Calculated properties

Pd2Se3 (R-3m, No. 166), at 1 GPa by rVV10 → volume 20.0 Å³/atom
MnFe4Pt3Ni4 (Pmmm, No. 47) by r2SCAN → calculated bandgap 0.00 eV
Sr3SnSe (Pm-3m) by r2SCAN → bulk elastic modulus 31 GPa
Ag3InP2O8 (C2/m, No. 12), -1.5% biaxial strain in the (001) plane by AK13 → average electron effective mass 0.52 mₑ
TiC (P-6m2, No. 187), on the lattice of MoC by GW (G₀W₀@PBEsol) (remark: doubtful) → mean carrier speed at the Fermi energy 3.384 10⁵ m/s
TaV3Au8 (Immm, No. 71) by HISS → calculated bandgap 0.00 eV
Ba3Fe2GeO9 (P-3m1, No. 164) by PBEsol+SOC → net magnetic moment μ 0.53 μB per atom
ordered Ba0.8Ca0.2Te (R-3m, No. 166) by PET-OMat-S (machine-learned potential) → volume 42.0 Å³/atom
CeAg3Bi2 (P-3m1, No. 164) by r²SCAN+SOC → D(E) averaged from about 0.2 eV below to about 0.2 eV above EF 1.159 states/eV per atom, largest local spin magnetic moment μ_spin 0.998 μB, maximum absolute site-resolved orbital moment m_orb 0.410 μB
SrCr2O5 (P21/m), on the lattice of SrV2O5 by LDA → net magnetic moment μ 0.06 μB per atom
Mo3NbW2Ag2 (Pmm2, No. 25), at 3 GPa by r2SCAN → length of lattice vector a 3.229 Å, unit-cell edge length b 6.478 Å, c lattice constant 6.203 Å, density ρ 12.34 g cm⁻³, ⟨dNN⟩ 2.722 Å, average nearest-neighbor distance at the 14-coordinate Mo site 2.943 Å
Au2Ag2Ga (P4/mbm, No. 127) by PBEsol → D(E) averaged from about 0.2 eV below to about 0.2 eV above EF 0.319 states/eV per atom
Mo2Ru5 (R-3m, No. 166) by PET-OMAD-S (machine-learned potential) → elastic stiffness coefficient c44 103.9 GPa, Hill-averaged Poisson ratio 0.310, speed of sound (longitudinal, polycrystalline) 6.266 km/s, transverse acoustic velocity vT in polycrystalline form 3.289 km/s, Debye temperature ΘD from the average sound velocity 455.1 K
MnCoSn2 (P6/mmm, No. 191), spins 120° order by LDA → net magnetic moment μ 0.00 μB per atom
Au2Cu7Sn3 (P3m1), on the lattice of Ni2Cu7Sn3 by LDA → D(E) averaged from about 0.4 eV below to about 0.4 eV above EF 0.201 states/eV per atom
Eu2H3Cl (P-3m1, No. 164), +0.8% biaxial strain in the (0001) plane by PET-OMat-S (machine-learned potential) → energy relative to the unstrained structure 0.673 meV/atom, average in-plane stress (σxx + σyy)/2 (tensile > 0) 0.823 GPa
InCdTiCl6 (P312) by PBEsol → bulk elastic modulus 20 GPa
Hf2TiCrN4 (P2/m) by r2SCAN → volume 10.4 Å³/atom
Nb2Ni (Fmmm, No. 69) by rVV10 → volume 15.9 Å³/atom
CoNi (Pnma, No. 62) by r²SCAN+rVV10 → net magnetic moment μ 1.30 μB per atom [measured: Co0.5Ni0.5 (alloy, fcc, Fm-3m): saturation moment per atom = 1.173 μB (298 K)]
W2VS5Te (P3m1, No. 156), on the lattice of W2ZrS5Te by r²SCAN+D3(BJ) → bulk elastic modulus 37 GPa
VSe (P6_3/mmc, No. 194), +2.4% biaxial strain in the (10-10) plane, other dimensions held by HISS (remark: not the ground state) → net magnetic moment μ 1.50 μB per atom
Yb2O2Te (P-3m1, No. 164), at 3 GPa by r²SCAN-L → volume 17.4 Å³/atom
NaC (I4_1/acd, No. 142) by r2SCAN → heat of formation 0.05 eV/atom [measured: formation enthalpy = 4.1 kcal/mol for Na2C2]
urea (CH4N2O) (P-42_1m, No. 113), at 4 GPa by rVV10 → volume 7.8 Å³/atom [measured: CH4N2O (P-421m) at ambient pressure: volume = 9.11 Å³/atom (293 K, diffraction)]
FeCoGa (P3m1), on the lattice of FeCoAl by TASK → D(E) averaged from about 0.2 eV below to about 0.2 eV above EF 0.702 states/eV per atom, spin polarization P close to the Fermi level -51.79 %, largest local spin magnetic moment μ_spin 2.853 μB
Al2SiSe (R-3m) by HSE06 → bulk elastic modulus 84 GPa
ZrTi5S8 (Cmmm), +3% uniaxial strain along [001], other dimensions held by r2SCAN (remark: doubtful) → energy relative to the unstrained structure 8.901 meV/atom
Hf2ZnAl (Amm2) by LDA → volume 17.7 Å³/atom
VWB4 (Pmmm), +2% uniaxial strain along [100] by MS-PBEl → D(E) averaged from about 0.2 eV below to about 0.2 eV above EF 0.402 states/eV per atom
Ge3S2Te4 (P3m1), at 4 GPa by r²SCAN+rVV10 → relative volume variation -9.559 %
YbBi2O4I (P4/mmm, No. 123) by MACE-MPA-0 (machine-learned potential) → volume 19.6 Å³/atom [measured: volume = 17.92 Å³/atom (diffraction)]